Formula, Symmetry, Case, Method, Remark, Result, experimental value
C10H6Al2F4N4, "C2/m, #12", -, HISS, -, calculated band gap 5.3 eV, -
Ag2SrTe2, "I4/mmm, #139", -, GGA-PBEsol, -, formation enthalpy -0.7 eV/atom, -
Al2SrP2, "P63/mmc, #194", -, HSE, -, calculated minimum vertical band gap 2.056 eV, -
Mn3Nb2Zr, "I4/mmm, #139", -, MACE-MPA-0 (machine-learned potential), -, Hill-averaged shear modulus G_H 72.65 GPa; Hill-averaged Young's modulus 193.2 GPa; elastic tensor component C11 280.3 GPa; elastic tensor component C12 169.8 GPa; elastic tensor component C13 117.9 GPa; elastic tensor component C33 332.1 GPa, -
Ag6Co, "R-3m, #166", -, MACE-MPA-0 (machine-learned potential), -, elastic tensor component C44 22.51 GPa; Hill-averaged Poisson ratio 0.355; aggregate compressional wave velocity V_P 3.649 km s⁻¹; v_t (polycrystal) 1.728 km s⁻¹; Debye temperature from elastic wave velocities 224.8 K, -
LaSn2BiO6, R-3, "+1.5% uniaxial strain along [11-20], other dimensions held", GGA-PBEsol, -, "energy relative to the unstrained structure 0.910 meV/atom; uniaxial stress (+ tensile, − compressive) 1.529 GPa", -
SnIn7Pt4Rh2, "Pm, #6", -, HSE, -, calculated band gap 0.0 eV, -
NdNaSe2, "R-3m, #166", -, HSE, -, calculated band gap 2.5 eV, -
RhV, "Cmmm, #65", -, revTPSS, -, calculated band gap 0.0 eV, -
AlIr2Pt3, "Cmmm, #65", -, GGA-PBEsol, -, Debye temperature from elastic wave velocities 319.1 K, -
Rh3W, "I4/mmm, #139", -, PET-MAD-S 1.6 (machine-learned potential), -, lowest zone-centre optic mode frequency (negative when imaginary) 103.3 cm-1, -
tetragonal SiS2, I-42d, at 3 GPa, GGA-PBEsol, -, calculated band gap 2.3 eV, -
MnK2Cl4Br2, "I4/mmm, #139", -1.2% axial strain in the [001] direction, GGA-PBEsol, -, electron effective mass m* 0.64 m_e, -
TlSbF8, "Amm2, #38", -, PET-MAD-S 1.6 (machine-learned potential), -, B_0 50 GPa, -
BiKSTe, "R3m, #160", -, HSE, -, formation enthalpy -0.7 eV/atom, -
PtRu3, "Imm2, #44", "+3% shear, axes [100] and [010]", HSE, -, calculated band gap 0.0 eV, -
GaCoFe, "I4mm, #107", -, HSE, -, calculated band gap 0.0 eV, -
famatinite Cu3SbS4, I-42m, -0.5% uniaxial strain along [001], GGA-PBEsol, -, calculated band gap 0.0 eV, "unstrained Cu3SbS4 (famatinite, I-42m): band gap = 0.74 eV (298 K)"
Ni3Fe8Mn, "Pmmm, #47", at p = 2.5 GPa, r²SCAN, -, average DOS within approximately ±0.4 eV of the Fermi level 0.642 states/eV per atom; spin polarization near the Fermi level -55.12 %; maximum site-projected spin moment 3.490 Bohr magnetons, -
In2Ag2Te3Se, "Pc, #7", -, DFT-LDA, doubtful: it includes the strain energy of another functional's geometry, formation enthalpy -0.2 eV/atom, -
HfSiO4, "Cmmm, #65", using the TiSiO4 cell parameters, GGA-PBEsol, -, lowest zone-centre optic mode frequency (negative when imaginary) -81.10 cm-1; direction-averaged optical dielectric constant 4.294; direction-averaged n(0) 2.072, unstrained HfSiO4 (phase not stated): electronic permittivity = 3.8
CO2, "P42/mnm, #136", at p = 0.5 GPa, HSE06+D3, without LO-TO splitting, highest optical phonon frequency at Γ 2432 cm-1, "CO2 (alpha-CO2 (cubic), Pa-3): highest zone-centre phonon = 2344 cm⁻¹ (film, 65 K, infrared transmission spectroscopy)"
LiGaSTe, Cc, -, HSE, -, average of the 4 shortest interatomic distances from the Li site 2.614 angstrom, -
Cr2Co3Ir3, Fmmm, +2.25% uniaxial strain along [100], SevenNet-l3i5 (machine-learned potential), -, mean atomic volume 12 Å^3/atom, -